* ZrTa2C3 (space group P-3m1), +2.4% uniaxial strain along [0001]: optB88-vdW mean atomic volume 11.9 Å^3/atom
* alpha-cristobalite silicon(IV) oxide (space group No. 92): DFT (PBEsol) (remark: doubtful) mean atomic volume 14.9 Å^3/atom; vs observed: volume = 14.35 Å³/atom (diffraction)
* W4SSe7 (space group No. 156), +2.4% [1-100] uniaxial strain: PBE+D3(BJ) mean atomic volume 19.9 Å^3/atom
* yttrium sesquioxide (space group No. 11): vdW-DF-cx mean atomic volume 13.6 Å^3/atom; vs observed: Y2O3 (Ia-3): volume = 14.90 Å³/atom (295 K, diffraction)
* lunar caustic (space group No. 161): MACE-MPA-0+D3(BJ) (machine-learned potential) (remark: doubtful: it relaxed to a cell whose proportions differ from the given one's by over 8%) mean atomic volume 13.0 Å^3/atom; vs observed: AgNO3 (Pbca): volume = 12.97 Å³/atom (diffraction)
* Ru9Pt (space group No. 187): DFT (PBEsol) mean atomic volume 13.5 Å^3/atom
* Fe3CoMn3 (space group No. 8): PET-OMat-S (machine-learned potential) mean atomic volume 11.1 Å^3/atom
* CuAl (space group No. 187), -1.5% [0001] uniaxial strain: DFT (PBE) mean atomic volume 13.7 Å^3/atom; vs observed: unstrained CuAl (C2/m): volume = 14.03 Å³/atom (diffraction)
* hafnium titanate (space group No. 47), -0.75% [010] uniaxial strain: DFT (PBE) mean atomic volume 11.7 Å^3/atom
* SrAlGa (space group P-6m2): DFT (PBEsol) mean atomic volume 26.0 Å^3/atom
* AgSe (space group No. 225): PET-OMat-S (machine-learned potential) mean atomic volume 21.0 Å^3/atom
* Sn3Ge4Si3 (space group No. 8), +1% (11-20) biaxial strain: DFT (PBEsol) mean atomic volume 25.6 Å^3/atom
* Zn2Hg2SeTe3 (space group No. 6): DFT (PBEsol) mean atomic volume 29.8 Å^3/atom
* W2S3Se (space group No. 156), +2.4% (0001) biaxial strain: PBE+D3(BJ) mean atomic volume 18.7 Å^3/atom
* 3R-WSe2 (space group R3m): DFT-LDA mean atomic volume 19.5 Å^3/atom; vs observed: WSe2 (P63/mmc): volume = 20.26 Å³/atom (diffraction)
* CsBe3FeF9 (space group No. 1): PBE+U mean atomic volume 14.9 Å^3/atom
* CdZnSe2 (space group No. 156): PET-MAD-S 1.6 (machine-learned potential) mean atomic volume 25.7 Å^3/atom
* GaAl3N4 (space group No. 215), at 8 gigapascals: MS2 mean atomic volume 10.2 Å^3/atom
* InAgO (space group P4/mmm): DFT (PBE) mean atomic volume 18.1 Å^3/atom
* CuIn2Sn2 (space group No. 15), +0.5% (100) biaxial strain: SevenNet-l3i5 (machine-learned potential) mean atomic volume 24.4 Å^3/atom
* Pb2SSe (space group No. 156): DFT (PBEsol) mean atomic volume 33.3 Å^3/atom
* gallium mononitride, -1.2% [1-100] uniaxial strain: DFT (PBEsol) mean atomic volume 11.3 Å^3/atom; vs observed: unstrained GaN (P63mc): volume = 11.52 Å³/atom (diffraction)
* wurtzite cadmium monosulfide: Stillinger-Weber (force field) mean atomic volume 24.8 Å^3/atom; vs observed: volume = 25.12 Å³/atom (diffraction)
* KTiPCl (space group No. 160): DFT-LDA mean atomic volume 20.8 Å^3/atom
* TiSi2O6 (space group No. 21), -1.5% (100) biaxial strain: rigid-ion Morse (force field) mean atomic volume 15.3 Å^3/atom
* Ni4GeSi3 (space group No. 146), -1.5% (11-20) biaxial strain: DFT (PBEsol) mean atomic volume 11.4 Å^3/atom
* Nb3MoO6 (space group No. 146), -0.5% (0001) biaxial strain: DFT (PBEsol) mean atomic volume 11.0 Å^3/atom
* InGa2N3 (space group No. 156): PET-OMat-S (machine-learned potential) mean atomic volume 13.2 Å^3/atom
* Ba2SnTiO6 (space group No. 225): PET-OMAD-S (machine-learned potential) mean atomic volume 13.3 Å^3/atom
* Li2Pt (space group No. 194): optB88-vdW mean atomic volume 13.7 Å^3/atom; vs observed: Li2Pt (P6/mmm): volume = 13.46 Å³/atom (diffraction)
* Hf2Zr2CN2 (space group No. 160), -0.75% (0001) biaxial strain: SevenNet-l3i5 (machine-learned potential) mean atomic volume 14.0 Å^3/atom
* CdMgSSe (space group No. 25): MACE-MPA-0 (machine-learned potential) mean atomic volume 26.7 Å^3/atom